DFT results

monoclinic intermetallic CaRuZn (C2/m, No. 12), Hf-for-Ca substitution (HfCa), 1-in-12 replacement by r2SCAN+SOC → density of states within about 0.4 eV of the Fermi energy 0.624 states/eV per atom
rhombohedral B2 Co1 O6 Sn1 (R-3, No. 148), P-for-O substitution (PO), 1-in-18 replacement by DFT (LDA) → total spin moment per cell 7.909 μB, largest atomic spin magnetic moment 2.559 μB
In2AlSb3 (Pmmn), neutral In vacancy (site 2 of 2), 24-atom cell, from the pure elements by hybrid DFT (HSE06) (remark: doubtful: it includes the strain energy of another functional's geometry) → defect formation enthalpy ΔHf 0.65 eV
tetragonal calcium ruthenium arsenide CaRu2As2 (I4/mmm, No. 139), Ge-for-As substitution (GeAs), 1-in-10 replacement by DFT (PBEsol) → density of states within about 0.4 eV of the Fermi energy 0.374 states/eV per atom
monoclinic La6 P1 Sb5 (C2/m, No. 12) by PET-OMat-S (machine-learned potential) → enthalpy of formation -1.30 eV per atom
orthorhombic intermetallic Ba7ZrCa4Au4 (Fmm2, No. 42), closely spaced dopants by DFT (PBEsol) → density of states within about 0.4 eV of the Fermi energy 1.051 states/eV per atom
Ba2PtZn2 (C2/m), Ni substituting for Pt, 1 in 6 by DFT (PBEsol) → density of states within about 0.4 eV of the Fermi energy 0.634 states/eV per atom
tetragonal strontium aluminum telluride SrAl2Te4 (P4/nbm, No. 125) by DFT (PBEsol) → bulk modulus B0 28 GPa
monoclinic intermetallic Ba2Sr8Mg (C2/m, No. 12), (001)-oriented surface, 8.7-Å-thick slab by DFT (PBEsol) → E_surf 0.51 J/m²
tetragonal intermetallic MgPt4Ni4 (I4/mmm, No. 139) by hybrid DFT (HSE06) (remark: doubtful) → atomic volume 13.8 A^3/atom
monoclinic Br4 Cd1 Ge1 (C2/m, No. 12) by r2SCAN+rVV10 → average spacing between adjacent layers 6.307 angstrom
hexagonal perovskite Ba5Ta4O15 by hybrid DFT (HSE06) → theoretical maximum gap around the Fermi energy 4.551 eV, theoretical electronic gap between occupied and empty levels 4.551 eV; vs observed: band gap = 3.98 eV (powder, UV-vis diffuse reflectance)
cubic intermetallic LaYRhCu (F-43m, No. 216), (110)-oriented surface, 4.9-Å-thick slab by r2SCAN+SOC → WF 2.62 eV
monoclinic intermetallic Ca2IrRhGa (C2, No. 5) by PET-MAD-S 1.6 (machine-learned potential) → bulk modulus B0 88 GPa
D022 NbAl3 (I4/mmm), V substituting for Al (site 2 of 2), 1 in 27 by r2SCAN+rVV10 → substitutional energy 1.54 eV
ilmenite-type ZnTiO3 (R-3, No. 148), Cd-for-Zn substitution (CdZn), 1-in-8 replacement by r2SCAN+D3(BJ)-ATM → substitutional energy 0.83 eV
tetragonal intermetallic Ba2Pd4Zn3Ga (P-4m2, No. 115), neutral antisite Ga on the Zn sublattice (GaZn) (4-fold site), supercell of 30 atoms by DFT (r2SCAN) → density of states within about 0.4 eV of the Fermi energy 0.444 states/eV per atom
RhPSe (P213), (001) surface, 11.6 Å film by DFT (r2SCAN) → electron affinity 4.91 eV
monoclinic intermetallic IrCu (C2/m, No. 12) by DFT (LDA) → theoretical E_gap 0.00 eV
tetragonal intermetallic Fe4RhPd4 (I4/mmm, No. 139) by PBEsol+DMFT → theoretical E_gap 0.00 eV
Rh3Co3Ru2 (P2/m) by PBEsol+DMFT → largest screened d-shell local moment in the paramagnetic phase 0.742 μB, highest instantaneous on-site magnetic moment of the d electrons 1.673 μB, quasiparticle mass enhancement factor m*/mb 1.790
orthorhombic intermetallic Sr2IrAuIn4 (Amm2, No. 38), neutral Au-site vacancy (VAu), pure-element reservoirs, 32-atom supercell by SevenNet-0 (machine-learned potential) → defect formation enthalpy ΔHf 1.11 eV
orthorhombic tin germanide SnGe5 (C222_1, No. 20), B-for-Ge substitution (BGe) (site 2 of 4), 1-in-20 replacement by hybrid DFT (HSE06) → density of states within about 0.4 eV of the Fermi energy 0.148 states/eV per atom
monoclinic barium silver antimonide BaAg3Sb2 (C2/m, No. 12), (110)-oriented surface, 13.2-Å-thick slab by hybrid DFT (HSE06) (remark: doubtful: it includes the strain energy of another functional's geometry) → E_surf 0.53 J/m²
monoclinic titanium tungsten oxide TiWO3 (C2/m, No. 12), (001)-oriented surface, 13.3-Å-thick slab by DFT (PBEsol) → E_surf 1.03 J/m²
triclinic As3 In6 P2 Sb1 (P1, No. 1), Se-for-P substitution (SeP) (site 1 of 2), 1-in-4 replacement by DFT (PBEsol) (remark: doubtful) → substitutional energy -0.26 eV
hexagonal intermetallic MgZrAl (P-62m, No. 189), (10-10)-oriented surface, 13.6-Å-thick slab by DFT (LDA) → WF 4.00 eV
intermetallic MgPtIn, (100) surface slab, approximately 14 Å thick, with Ga on the outermost In sites by DFT (PBEsol) → density of states within about 0.2 eV of the Fermi energy 0.254 states/eV per atom
monoclinic Ag4 C1 O6 Si1 (Pm, No. 6) by DFT (PBEsol) → bulk modulus B0 79 GPa
ScHf3N2 (P-3m1), neutral H interstitial, 36-atom cell, from the pure elements by r2SCAN+D3(BJ) → defect formation enthalpy ΔHf -1.24 eV
CaTl3 (Pm-3m), neutral Tl-on-Ca antisite, 32-atom cell by SG4 → density of states within about 0.4 eV of the Fermi energy 0.530 states/eV per atom
trigonal titanium niobium aluminum carbide Ti3NbAl2C2 (P3m1, No. 156) by optB88-vdW → density of states within about 0.4 eV of the Fermi energy 0.403 states/eV per atom